PBE gives TiMo7 (No. 10) a mean atomic volume of 15.8 A^3/atom.
LDA+SOC predicts that cubic perovskite SrNbO3 (No. 221) (-0.5% (001) biaxial strain) (remark: doubtful) has a density of states N(E) averaged over approximately EF ± 0.2 eV of 0.245 states/eV per atom.
PBEsol gives Ti3C2Sn (No. 194) (using the Ti3C2Ge cell parameters) a density of states N(E) averaged over approximately EF ± 0.4 eV of 0.292 states/eV per atom.
PBEsol gives monoclinic tungstic oxide (No. 14) a calculated lowest direct bandgap of 1.173 eV. In experiments on it, the smallest direct gap is 3.5 eV (direct optical gap, photoelectrochemical).
PBEsol gives IrO2 (P42/mnm) (-1% uniaxial strain along [001]) a density of states N(E) averaged over approximately EF ± 0.2 eV of 0.469 states/eV per atom, a strain energy per atom of 1.684 meV/atom and a uniaxial stress (tension positive) of -5.049 GPa.
PET-OMat-S (machine-learned potential) gives MgLuIn3Tl3 (P-4m2) a mean atomic volume of 26.2 A^3/atom.
r2SCAN predicts that lutetium monosilicide (LuSi) (No. 63) has a formation energy per atom of -0.86 eV atom⁻¹.
PBEsol predicts that Ga3V3N8 (No. 6) (ε_[001] = +1.5%, uniaxial) has a mean atomic volume of 12.5 A^3/atom.
MACE-MPA-0 (machine-learned potential) gives α-tin a mean atomic volume of 35.8 A^3/atom. When it is measured, the volume is 34.19 Å³/atom (diffraction).
LDA predicts that antifluorite Rb2S (Fm-3m) has a K0 of 24 GPa.
r2SCAN gives yttrium niobate (YNbO4) (No. 4) (-1% (001) biaxial strain) an electron band mass of 1.73 mₑ.
PBEsol gives titanium disilicide (TiSi2) (No. 225) a total DOS at the Fermi energy of 1.252 states/eV per atom and an average band velocity magnitude at EF of 3.136 10⁵ m/s.
SevenNet-0 (machine-learned potential) predicts that WMoO6 (No. 11) (under 8 GPa pressure) has a mean atomic volume of 13.9 A^3/atom.
LDA gives MgCdZn2O4 (No. 6) (remark: doubtful: it includes the strain energy of another functional's geometry) a formation energy per atom of -1.82 eV atom⁻¹.
r2SCAN predicts that Mo2SiGe3 (No. 6) (under 15 GPa pressure) has a mean atomic volume of 14.3 A^3/atom.
PBE predicts that GeSi5 (No. 51) (ε_[010] = -2.4%, uniaxial) has a mean atomic volume of 20.6 A^3/atom.
PBEsol predicts that cesium hexachlorotitanate (Cs2TiCl6) (No. 225) has a mass density of 3.315 g/cm^3, an average nearest-neighbor distance of 2.621 Å, a unit-cell parameter a of 10.18 Å and a ⟨dNN⟩ (Cs site, 12-fold coordination) of 3.605 Å. When it is measured, the density is 3.28 g/cm³ (298 K) and a = 10.235 Å (powder X-ray diffraction).
HSE06 predicts that In2SSe2 (No. 164) (-2% (0001) biaxial strain) has a calculated VBM–CBM gap of 0.55 eV.
PBEsol gives Zr4Co4Sb3As (P-43m) an electron band mass of 1.85 mₑ.
PBEsol predicts that a 2D sheet of SnSb2Te4 has an electron affinity (EA) of 4.30 eV.
PBEsol gives Al8As7Sb (No. 6) (-1% (001) biaxial strain) a calculated lowest direct bandgap of 1.176 eV.
WC gives Ti8Al4CN3 (P-3m1) a density of states N(E) averaged over approximately EF ± 0.4 eV of 0.444 states/eV per atom.
MACE-MPA-0 (machine-learned potential) gives CdZnSiO4 (Imma) a K0 of 123 GPa.
PBE gives CdZn3S4 (No. 156) (uniaxial [0001] strain of +2.4%, laterally clamped) a calculated VBM–CBM gap of 1.37 eV. Experiment gives Cd0.25Zn0.75S (alloy, P63mc) a band gap of 3.2 eV (film, optical absorption).
CHGNet 0.3.0 (machine-learned potential) predicts that MnFeTe2 (No. 164) (ε_[0001] = -0.5%, uniaxial) has a strain energy per atom of 0.072 meV/atom and a uniaxial stress (tension positive) of -0.251 GPa.
PBE+D3(BJ) gives wurtzite cadmium(II) sulfide (No. 186) (ε_[11-20] = +2%, uniaxial) a mean atomic volume of 25.3 A^3/atom. In experiments on unstrained CdS (P63mc), the volume is 25.12 Å³/atom (diffraction).
PBE predicts that w-boron nitride (No. 186) (remark: without LO-TO splitting) has a highest optical phonon frequency at Γ of 1111 cm⁻¹. Experiment gives BN (hexagonal, AA' stacking, P63/mmc) a highest zone-centre phonon of 1366 cm⁻¹ (Raman spectroscopy).
PET-OMAD-S (machine-learned potential) predicts that Mo3InTe3 (No. 176) (ε_[11-20] = +1%, uniaxial) has a lowest zone-center optical phonon frequency (negative if imaginary) of 34.98 cm⁻¹.
PBEsol predicts that NbTa2C3 (No. 189) (under 10 GPa pressure) has a density of states N(E) averaged over approximately EF ± 0.2 eV of 0.778 states/eV per atom.
PBEsol gives a 2D sheet of As4Se3S3 (uniaxial strain of +1% parallel to the shortest primitive vector) a unit-cell parameter a of 4.183 Å, a b lattice parameter of 11.67 Å, an average nearest-neighbor distance of 2.316 Å, a distance between the outermost atomic planes of 2.807 Å, a smallest first-neighbour distance of selenium of 2.390 Å and a longest center-to-vertex distance in the Se coordination polyhedron of 2.457 Å.
optB88-vdW predicts that sulvanite-type copper tantalum selenide has a directionally averaged hole effective mass (harmonic mean) of 0.638 mₑ.
HSE06@PBE gives rubidium fluosilicate (Rb2SiF6) (No. 225) a calculated VBM–CBM gap of 9.59 eV.